DFT results

| compound | space group | system | method | remark | result | measured |
|---|---|---|---|---|---|---|
| CoCd3O4 | Pmmm | - | DFT-PBEsol | - | maximum spin magnetic moment on a single atom 2.490 μ_B | - |
| SrCuO₆I | P312 | ε_[1-100] = +0.75%, uniaxial | optB88-vdW+U | - | maximum spin magnetic moment on a single atom 0.898 μ_B | - |
| KCoO2 | P4/nmm | - | DFT-r2SCAN | not the ground state | maximum spin magnetic moment on a single atom 2.802 μ_B | - |
| RuNO₂F₆ | Cmmm | pressure: 3 GPa | rVV10 | doubtful: it relaxed to a cell whose proportions differ from the given one's by over 8% | maximum spin magnetic moment on a single atom 1.751 μ_B | - |
| wolframite NiWO₄ | - | (010)-plane biaxial strain: +0.75% | B1WC | not the ground state | maximum spin magnetic moment on a single atom 1.691 μ_B | unstrained NiWO4 (P2/c): ordered moment 2.25 μB (single crystal, for Ni, single-crystal neutron diffraction) |
| Li₃CeBi₂ | P-3m1 | (10-10)-plane biaxial strain: +0.75% | HISS | - | maximum spin magnetic moment on a single atom 1.008 μ_B; energy difference ΔE with respect to the unstrained lattice 0.730 meV/atom; direction-averaged in-plane stress σip (positive for tension) 0.648 GPa | - |
| FeVF₆ | Fm-3m | - | DFT-r2SCAN | not the ground state | maximum spin magnetic moment on a single atom 4.129 μ_B | - |
| MgNiO₂ | Pmmm | ε_[001] = -4.5%, uniaxial | r²SCAN+SOC | - | maximum spin magnetic moment on a single atom 1.532 μ_B; largest single-atom μ_orb (magnitude) 0.075 μ_B | - |
| EuC₂ | I4/mmm | - | HSE12 | - | maximum spin magnetic moment on a single atom 6.896 μ_B | - |
| BaMnPF | P4/nmm | - | HISS | - | maximum spin magnetic moment on a single atom 4.563 μ_B | - |
| LaMnSbO₆ | P312 | - | B1WC | - | maximum spin magnetic moment on a single atom 2.843 μ_B | - |
| NiCN₂ | P-6m2 | - | LDA+U | - | maximum spin magnetic moment on a single atom 1.552 μ_B | - |
| CoSiSO2 | Pmc21 | at 4 GPa | DFT-HSE06 | - | maximum spin magnetic moment on a single atom 0.995 μ_B | - |
| HfVF₆ | Fm-3m | - | LDA+U | - | maximum spin magnetic moment on a single atom 2.628 μ_B | - |
| LiRuF₆ | P312 | (11-20)-plane biaxial strain: +3% | DD-PBE0 | - | maximum spin magnetic moment on a single atom 1.981 μ_B | - |
| AgMnInS₃ | P1 | - | N12 | - | maximum spin magnetic moment on a single atom 3.951 μ_B | - |
| Sr2MnZnO2S2 | Cm | - | DFT-HSE06 | - | maximum spin magnetic moment on a single atom 4.051 μ_B | - |
| BaSrCrTaO₆ | F-43m | - | PBEsol+SOC | not the ground state | maximum spin magnetic moment on a single atom 2.667 μ_B; largest single-atom μ_orb (magnitude) 0.047 μ_B | - |
| Ca₂VO₃ | Immm | ε_[010] = -0.8%, uniaxial | r²SCAN+D3(BJ) | - | maximum spin magnetic moment on a single atom 2.318 μ_B; energy difference ΔE with respect to the unstrained lattice 0.711 meV/atom; σ (uniaxial, tension positive) -2.395 GPa | - |
| α-TiBr₃ | - | - | DFT-r2SCAN | - | maximum spin magnetic moment on a single atom 0.912 μ_B | - |
| CoTaO₃ | R-3 | cell parameters taken from CoVO₃ | DFT-r2SCAN | - | maximum spin magnetic moment on a single atom 1.941 μ_B | - |
| WVO₄ | Imm2 | - | DFT-r2SCAN | - | maximum spin magnetic moment on a single atom 1.922 μ_B | - |
| ZrMn₂O₆ | P-31m | pressure: 7.5 GPa | DFT (LDA) | not the ground state | maximum spin magnetic moment on a single atom 2.325 μ_B | - |
| PbRuTeO₆ | P312 | (0001)-plane biaxial strain: -2% | DFT-HSE06 | - | maximum spin magnetic moment on a single atom 1.300 μ_B; energy difference ΔE with respect to the unstrained lattice 10.72 meV/atom; direction-averaged in-plane stress σip (positive for tension) -6.059 GPa | - |
| LiSrCuF6 | P312 | +1.5% uniaxial strain along [1-100] | r²SCAN+D4 | - | maximum spin magnetic moment on a single atom 1.238 μ_B; energy difference ΔE with respect to the unstrained lattice 0.494 meV/atom; σ (uniaxial, tension positive) 0.814 GPa | - |
| Sr₂MnSeO₆ | I4/m | - | DFT-r2SCAN | not the ground state | maximum spin magnetic moment on a single atom 2.757 μ_B | - |
| Cu3UO4 | I4/mmm | - | TASK | - | maximum spin magnetic moment on a single atom 1.409 μ_B | - |
| SrCu₃O₄ | Cmmm | uniaxial strain ∥ [010]: -1.5%, transverse dimensions constant | DFT-r2SCAN | - | maximum spin magnetic moment on a single atom 0.571 μ_B; energy difference ΔE with respect to the unstrained lattice 3.259 meV/atom; σ (uniaxial, tension positive) -5.294 GPa | - |
| FeC2N2SeS | Cm | - | DFT-r2SCAN | not the ground state | maximum spin magnetic moment on a single atom 3.376 μ_B | - |
| alpha-O | C2/m | pressure: 3 GPa | r²SCAN+D3(BJ)+SOC | - | maximum spin magnetic moment on a single atom 0.830 μ_B; largest single-atom μ_orb (magnitude) 0.001 μ_B | - |
| MnCr₂SnO₆ | R3 | - | PBEsol+SOC | - | maximum spin magnetic moment on a single atom 4.329 μ_B; largest single-atom μ_orb (magnitude) 0.033 μ_B | - |
| CrAlH₆ | R-3 | - | DFT-PBEsol | doubtful | maximum spin magnetic moment on a single atom 2.266 μ_B | - |